When Ga2Al2N3As in Cm, monoclinic (+3% biaxial strain in (010), no Poisson relaxation) is calculated with PBEsol, the DOS within ~0.2 eV of EF is 0.075 states/eV per atom.

When NbSi2C2Sn in Imm2, orthorhombic (external pressure of 3 GPa) is calculated with r²SCAN+SOC, the DOS within ~0.2 eV of EF is 0.407 states/eV per atom.

We ran PBE+D3(BJ) on Pt2SSe3 in P3m1, trigonal (remark: doubtful) and found that its DOS within ~0.2 eV of EF is 0.197 states/eV per atom.

When the Pd-Ni compound PdNi in P-6m2, hexagonal is calculated with LDA (VWN), the DOS within ~0.2 eV of EF is 1.951 states/eV per atom, the mean Fermi speed is 2.033 10⁵ m/s, the spin polarisation of the electronic states near the Fermi level is -80.76 % and the highest spin magnetic moment among all atomic sites is 0.809 μ_B.

When a nanosheet of NbWSe4 (niobium tungsten selenide) (biaxial strain ε∥ = +0.5%) is calculated with PBE, the DOS within ~0.2 eV of EF is 0.553 states/eV per atom, the strain energy per atom is 0.486 meV/atom and the average in-plane stress σ2D (+ tensile, − compressive) is 0.606 N/m.

We ran WC on PdGe2 in I4/mcm and found that its DOS within ~0.2 eV of EF is 0.406 states/eV per atom.

We ran LDA (VWN) on the Co-Pt-Ni compound CoPt2Ni in Cm, monoclinic and found that its DOS within ~0.2 eV of EF is 1.245 states/eV per atom, its mean Fermi speed is 2.741 10⁵ m/s, its spin polarisation of the electronic states near the Fermi level is -47.61 % and its highest spin magnetic moment among all atomic sites is 1.830 μ_B.

We ran PBEsol on a nanosheet of HfTaTe4 (hafnium tantalum telluride) (biaxial strain ε∥ = +1%) and found that its DOS within ~0.2 eV of EF is 0.502 states/eV per atom.

When IrAgCuIn in Pmmm is calculated with LDA, the DOS within ~0.2 eV of EF is 0.276 states/eV per atom and the mean Fermi speed is 6.691 10⁵ m/s.

When the Os-Hg-Zn-Ga compound Os2HgZn4Ga in R-3m, rhombohedral is calculated with WC, the DOS within ~0.2 eV of EF is 0.419 states/eV per atom.

When Pb2ZrNbO6 in P4/mmm is calculated with LDA, the DOS within ~0.2 eV of EF is 0.358 states/eV per atom.

When SrAl2Si2 (strontium aluminum silicide) in P-3m1, trigonal is calculated with r2SCAN, the DOS within ~0.2 eV of EF is 0.088 states/eV per atom and the Tm is 1325 K. As measured, SrAl2Si2 (P-3m1) has a melting point of 1293 K (thermal analysis).

We ran PBEsol on Ru4GeSi in P-6m2, hexagonal and found that its DOS within ~0.2 eV of EF is 1.349 states/eV per atom, its spin polarisation of the electronic states near the Fermi level is -19.12 % and its highest spin magnetic moment among all atomic sites is 0.429 μ_B.

When WSi3C4 in P3m1 is calculated with WC, the DOS within ~0.2 eV of EF is 0.281 states/eV per atom.

When LiRhIn2 in Fm-3m is calculated with PBEsol, the DOS within ~0.2 eV of EF is 0.367 states/eV per atom, the mean Fermi speed is 9.065 10⁵ m/s, the VRH shear modulus G is 42.32 GPa, the VRH Young's modulus is 111.9 GPa, the C11 is 129.7 GPa and the C12 is 92.24 GPa.

We ran RPBE on BaHg2P2 (barium mercury phosphide) in I4/mmm, tetragonal and found that its DOS within ~0.2 eV of EF is 0.353 states/eV per atom.